With GFN1-xTB (tight binding), we obtain for NiCo3Si8 (I4/mmm, tetragonal) (ε_biax = -1% in the (001) plane) a volume per atom of 13.8 Å^3/atom.
With HSE06@PBE, we obtain for ordered W0.25Mo0.75S0.75Se1.25 (P3m1, trigonal) (ε_biax = +0.8% in the (0001) plane) a computed bandgap energy of 0.77 eV.
Calculations on layered perovskite Ti3La2Na2O10 with r2SCAN yield a lattice parameter a of 3.843 Å, a unit-cell edge length c of 28.59 Å, a volumetric mass density of 4.936 g/cm³ and an average nearest-neighbor distance ⟨d_NN⟩ of 2.003 Å. In the lab, Ti3La2Na2O10 (I4/mmm) shows a = 3.835, c = 28.574 Å (diffraction).
Calculations on NiFe5 (Cmmm, orthorhombic) (+1.5% equibiaxial strain in (001), other strain components zero) with PET-OMat-S (machine-learned potential) yield an energy difference ΔE with respect to the unstrained lattice of 5.858 meV atom⁻¹ and a half-trace of the in-plane stress tensor (compression negative) of 5.297 GPa.
Calculations on ordered Ga0.75In0.25N (Cm, monoclinic) with r2SCAN+D3(BJ) (remark: doubtful: it includes the strain energy of another functional's geometry) yield a formation energy per atom of -0.49 eV atom⁻¹.
With PBEsol, we obtain for CrMo2NbN4 (P2/m, monoclinic) (uniaxially strained by +1.5% along [100]) a longest Mo–neighbour distance in the first coordination sphere of 2.209 Å and a mean ε_trans of -0.369 %.
Calculations on Lu3CuS3Te2 (P-62m) (-1.5% biaxial strain in the (10-10) plane) with PBE yield a unit-cell edge length c of 4.236 Å, a volumetric mass density of 4.822 g/cm³, an average nearest-neighbor distance ⟨d_NN⟩ of 2.475 Å, a min. Te–1NN distance of 2.933 Å, a longest Te–neighbour distance in the first coordination sphere of 2.947 Å and a strain perpendicular to the (10-10) plane of 1.786 %.
With PBEsol, we obtain for PtCu2Al2 (R3m) a near-Fermi-level density of states (DOS, window half-width ≈ 0.2 eV) of 0.386 states/eV per atom.